Crystal & Symmetry & System & Functional & Remark & Result & experiment \\
\hline
tungsten(IV) sulfide & - & sheet & PW91 & - & valence band maximum below the vacuum level 5.7 eV & - \\
GaAl2P3 & Imm2, no. 44 & (010) surface, thickness t = 17.4 Å & HSE06@PBE & - & theoretical bandgap energy 1.8 eV & - \\
GaBSb2 & P3m1, no. 156 & (11-20) surface, thickness t = 4.0 Å & PBEsol & - & surface energy γ 0.5 J m-2 & - \\
Hf3ZrC2N2 & I4/mmm & neutral Zr vacancy, 32-atom cell, from the pure elements & PET-OMat-S (machine-learned potential) & - & formation energy E_f 4.4 eV & - \\
Be2GaTi3 & P-3m1 & (10-10) surface, 11.0 Å film & r2SCAN & - & DOS near E_F (about ±0.2 eV) 0.972 states/eV per atom & - \\
MgCd4Se3Te2 & R3m, no. 160 & (11-20) surface, thickness t = 8.8 Å & MACE-MPA-0+D3(BJ) (machine-learned potential) & - & surface energy γ 0.4 J m-2 & - \\
Li2Mg3As2S & P4/mmm & neutral Mg vacancy (6-fold site), 32-atom cell, from the pure elements & r2SCAN & doubtful: it includes the strain energy of another functional's geometry & formation energy E_f 2.8 eV & - \\
Nb4MnC2S4 & P2/m & Br substituting for S (4-fold site), 25% Br & PW91 & - & DOS near E_F (about ±0.4 eV) 0.381 states/eV per atom; DOS spin polarization near E_F -6.75 %; net spin magnetic moment per cell 4.255 μ_B; maximum atom-resolved spin moment 3.678 μ_B & - \\
caesium chloride & - & (001) film, ~11 Å thick, outermost Cs replaced by Ag & PBE & - & valence band maximum below the vacuum level 7.0 eV & - \\
Cd2ZnS3 & Imm2, no. 44 & Cd_Zn^{0}, 30-atom supercell & r2SCAN & - & average outward displacement of the defect's nearest neighbors 0.169 Å; maximum host-atom displacement 0.185 Å & - \\
Cd2HgZn2S5 & R3m, no. 160 & (11-20) surface, thickness t = 4.0 Å & r2SCAN & - & electron affinity (EA) 3.7 eV & - \\
YScSiO5 & C2, no. 5 & Vac_O^{0} (site 2 of 10), 32-atom supercell, referenced to the pure elements & r2SCAN+rVV10 & doubtful: it includes the strain energy of another functional's geometry & formation energy E_f 7.1 eV & - \\
MgZn2O3 & P3m1 & neutral O vacancy (next to 4 Zn), under +0.75% of biaxial strain in the (0001) plane ({111} on the underlying cubic axes), 24-atom cell & PBE+D3(BJ) & - & theoretical max. energy gap near E_F 1.766 eV; theoretical occupied-unoccupied gap 1.766 eV & MgZn2O3 (alloy, P63mc): band gap 3.99 eV (film, optical transmission) \\
Ga3PO7 & R3m, no. 160 & O_i^{0}, 33-atom supercell, referenced to the pure elements & LDA & doubtful: it includes the strain energy of another functional's geometry & formation energy E_f 1.4 eV & - \\
In2ScGa3N6 & Cm, no. 8 & - & PBEsol & - & electron effective mass 0.16 m_0 & - \\
zinc-blende SiGe & - & (110) surface, 3.9 Å thick hydrogen-passivated film & WC & - & theoretical minimum direct energy gap 2.203 eV & - \\
Cs6OCl4 & R-3c, no. 167 & S_Cl (8-fold site), 1 of 16 replaced & MACE-MPA-0 (machine-learned potential) & - & substitution energy E_sub 1.9 eV & - \\
chalcopyrite silver gallium disulfide & I-42d, no. 122 & (110) surface, thickness t = 10.2 Å & PBE & - & valence band maximum below the vacuum level 6.0 eV & - \\
WPtPd & Imm2, no. 44 & (100) surface, thickness t = 5.5 Å & EAM (force field) & - & surface energy γ 2.3 J m-2 & - \\
CoCuSi2 & Pmn21, no. 31 & (010) surface, thickness t = 15.5 Å & PBE & doubtful: it includes the strain energy of another functional's geometry & surface energy γ 1.8 J m-2 & - \\
ScCu2AlO4 & P-3m1, no. 164 & (11-20) surface, thickness t = 7.5 Å & HSEsol & - & theoretical bandgap energy 3.0 eV & - \\
tetragonal lanthanum orthovanadate & - & (100) surface, thickness t = 3.8 Å & PBE & - & surface energy γ 0.5 J m-2 & - \\
beta-trisilicon tetranitride & - & - & PBE & doubtful: it includes the strain energy of another functional's geometry & heat of formation -1.1 eV per atom & formation enthalpy -828 kJ/mol (powder, 298.15 K, fluorine combustion calorimetry) \\
NaLiCr2O4 & P-1, no. 2 & - & revPBE & - & maximum atom-resolved spin moment 2.626 μ_B & - \\